Calculated properties

compound, symmetry, case, theory, remark, calculated least direct gap [eV], experiment
zincochromite (Cr2ZnO4), -, after r2SCAN+U structural relaxation, PBEsol-1/2, -, 1.97, -
calcite-type FeCO3, -, -, RPBE, -, 0.51, -
MgB4, Pnma, -, r²SCAN0, -, 1.83, -
α-Zn3P2, -, structure from r2SCAN relaxation, an optimally tuned hybrid with spin-orbit coupling, -, 1.18, band gap 1.5 eV
orthorhombic CrAg2O4, -, structure from r2SCAN relaxation, DD-RSH-CAM with spin-orbit coupling, -, 3.41, -
Cs2ZnSn3Se8, P212121, -, "HSE06, corrected for spin-orbit coupling", it relaxed far from the starting structure, 2.30, band gap 2.12 eV (orthorhombic)
Bi2Hg3S2Cl8, C2/m, on the r2SCAN+rVV10 structure, G0W0 from PBE, -, 4.44, band gap 3.26 eV (optical measurement)
aragonite (CaCO3), -, -, r²SCANh, -, 5.93, -
CuInTe2, I-42d, on the r2SCAN+rVV10 structure, LC-ωPBE, -, 5.23, "band gap 0.95 eV (chalcopyrite, 298 K)"
SnGa2GeS6, Fdd2, -, PBE+D3, D3 may have made this false; it relaxed far from the starting structure, 1.39, -
Ta3N5, Cmcm, on the r2SCAN structure, PBE0, -, 3.16, -
ThO2, Fm-3m, structure from r2SCAN relaxation, G0W0 from PBE, -, 7.08, "band gap 5.4 eV (fluorite (cubic), single crystal, spectroscopic ellipsometry)"
CsIO3, R3m, structure from r2SCAN relaxation, G0W0 from r²SCAN, -, 5.50, band gap 4.2 eV (powder)
CsCl-type CsI, Pm-3m, on the r2SCAN+rVV10 structure, evGW0, -, 6.67, "band gap 6.1 eV (300 K, Tl-activated scintillator)"
pyrite-type OsS2, Pa-3, structure from r2SCAN relaxation, LC-ωPBE, -, 5.31, -
cubic Rb2TeI6, -, -, PBE0, -, 2.86, -